Q: What does DFT-r2SCAN give for a randomly substituted solid solution of LaCu$_{0.75}$Pt$_{0.25}$Ge$_{2}$ (Cmcm, orthorhombic)?
A: The mean atomic volume is 20.4 A^3/atom.

Q: What does DFT-r2SCAN give for a randomly substituted solid solution of Y$_{2}$O$_{2.812}$Se$_{0.188}$ (Ia-3, cubic)?
A: The mean atomic volume is 15.6 A^3/atom.

Q: What does r2SCAN+rVV10 give for triclinic AgSbI (P-1, triclinic)?
A: The mean atomic volume is 31.8 A^3/atom.

Q: What does DFT-r2SCAN give for orthorhombic Ag$_{3}$PS$_{4}$ (Pmn2$_{1}$, orthorhombic)?
A: The mean atomic volume is 21.5 A^3/atom.
Measurements on it find a volume of 21.32 Å³/atom (diffraction).